Computed values

With r2SCAN, we obtain for an As interstitial defect (As_i) in Pt2Ge3 (Pnma) (remark: with the framework broken) a binding energy (BE) of one additional As atom of -1.67 eV.
With BEEF-vdW, on RPBE's structures, we obtain for the (100) surface of B20 PtAl (P213) a BEEF-vdW hydrogen adsorption energy E_ads of 0.01 eV, a ΔE_CO* (BEEF-vdW) of -1.04 eV and a ΔΔE_ads(H − CO) from DFT with BEEF-vdW of 1.04 eV.
Calculations on CdBeGe2N4 (I-4) with r2SCAN yield a bulk modulus of 179 GPa.
Calculations on the (10-10) facet of ScTaN2 (P63/mmc) with r2SCAN yield a ΔE_H* (r2SCAN) of -1.05 eV.
Calculations on CeRhSb (Pnma) with r2SCAN+rVV10 yield a bulk modulus of 104 GPa.
Calculations on a dilute Zr solute in Ta4CN (C2/m) with r2SCAN yield an E_sol(Zr) of -0.88 eV, a zirconium solution energy E_sol at saturation of 0.31 eV and a misfit volume of Zr of 3.4 Å³.
With r2SCAN, we obtain for HfTa2C3 (P-3m1) an elongation of the equilibrium morphology of 1, a Wulff shape flatness of 1.001, a largest {hkl} Wulff area fraction of 100 %, an average surface energy of the equilibrium crystal shape of 1.79 J m-2, a formation energy E_f of 5 nm NPs of -0.661 eV per atom and an ECS sphericity of 0.81.
With the study of a defect (r2SCAN+rVV10, along one configuration coordinate), we obtain for Ni replacing Bi (NiBi) in SrBi2O4 (C2/m) a defect emission linewidth (FWHM) at T = 300 K of 0.59 eV and a Huang-Rhys factor of the defect of 19.0.
Calculations on the (100) facet of Ta7NbW4 (Immm) with r2SCAN+rVV10 yield a surface energy σ of 3.16 J m-2.
Calculations on Y4Mo4O11 (Pbam) with TASK yield a calculated direct–fundamental bandgap difference (TASK) of 0.00 eV.
Calculations on Zn36C (P-3m1) (ISPIN = 1) with r2SCAN yield a mass per unit volume of 7.37 g/cm3, a cohesive energy (E_coh) of 1.55 eV per atom and an electronic density of states at the Fermi level N(EF) of 0.251 per eV per atom.
Calculations on LaNbO4 (lanthanum niobate) (Cmc21) with r2SCAN yield an atomic volume of 13.7 Å^3/atom. Measurements on LaNbO4 (C2/c) find a volume of 13.95 Å³/atom (diffraction).
With the study of adsorption in HSE06+D4 (starting from r2SCAN's structures), we obtain for the (01-12) facet of HfTi2C3 (P-3m1) an E_ads(H) from HSE06+D4 of -0.87 eV, an E_ads(N) from HSE06+D4 of -0.30 eV and a HSE06+D4 adsorption energy difference (H minus N) of -0.57 eV.
With r2SCAN, we obtain for Hf2OsRh (Fm-3m) an elastic shear modulus of 59 GPa and an E of 162 GPa.
With r2SCAN, we obtain for 3R delafossite YCuO2 a formation energy from the elements of -2.59 eV per atom.
Calculations on a neutral Te vacancy in Na3SbTe3 (P213) with r2SCAN+rVV10 yield a net moment change per monovacancy (ΔM_vac) of 0.00 μB.
Calculations on NbSeBr3 (P2/c) with r2SCAN+rVV10 yield a formation energy from the elements of -0.99 eV per atom.
With HSE06, we obtain for LaSbS3 (P21/c) a calculated Eg (direct) of 2.51 eV.
With r2SCAN, we obtain for LiBC4N4 (lithium tetracyanoborate) (P-43m) a magnetization M of 0.00 μ_B/atom.
Calculations on the (211) facet of MgNi4As2 (P42/mnm) with RPBE yield a RPBE adsorption energy of H of -0.46 eV, a RPBE adsorption energy of N of 0.43 eV and a ΔE_H* − ΔE_N* (RPBE) of -0.88 eV.
With r2SCAN+rVV10, we obtain for MnP-type zirconium monotelluride a formation energy from the elements of -1.04 eV per atom.
With r2SCAN, we obtain for Mg4V2O9 (P-3c1) a bulk modulus of 169 GPa.
Calculations on PrNi3Ge2 (P6/mmm) with r2SCAN yield a mass per unit volume of 8.26 g/cm3, a ΔE vs. competing phases of 111 meV atom⁻¹ and an electronic density of states at the Fermi level N(EF) of 0.63 per eV per atom.
Calculations on LaRh3Cu2 (P6/mmm) with r2SCAN+rVV10 yield a bulk modulus of 161 GPa.
Calculations on CaGa2O4 (Pna21) with r2SCAN yield an elastic shear modulus of 41 GPa and an E of 107 GPa.
With r2SCAN, we obtain for the (011) facet of Pd9Si2 (Pnma) a work function of 4.65 eV.
Calculations on Y2CS (P63/mmc) with HSE06 yield a calculated Eg (direct) of 0.98 eV and a calculated SOC-corrected band gap of 0.65 eV.
With r2SCAN+rVV10, we obtain for HgGeS (P21/m) a formation energy from the elements of -0.12 eV per atom.
With r2SCAN, we obtain for half-Heusler MgCuSb a mass per unit volume of 5.89 g/cm3, a ΔE vs. competing phases of -52 meV atom⁻¹, a cohesive energy (E_coh) of 3.05 eV per atom and an electronic density of states at the Fermi level N(EF) of 0.11 per eV per atom.
Calculations on Zn2Mn2Nb2O9 (P-3c1) (ion: Cu, by: interstitial, directions: 1) with a learned potential (on structures that it relaxed and DFT didn't) yield a MLIP migration barrier of interstitial Cu along the lowest-energy path of 0.353 eV.
With a fit to the RPA's screening (on r2SCAN's bands), we obtain for InAlN2 (Pna21) a range-separation parameter of 1.36 Å⁻¹.
Calculations on LaZrIr (P4/nmm) with r2SCAN yield a bulk modulus of 99 GPa.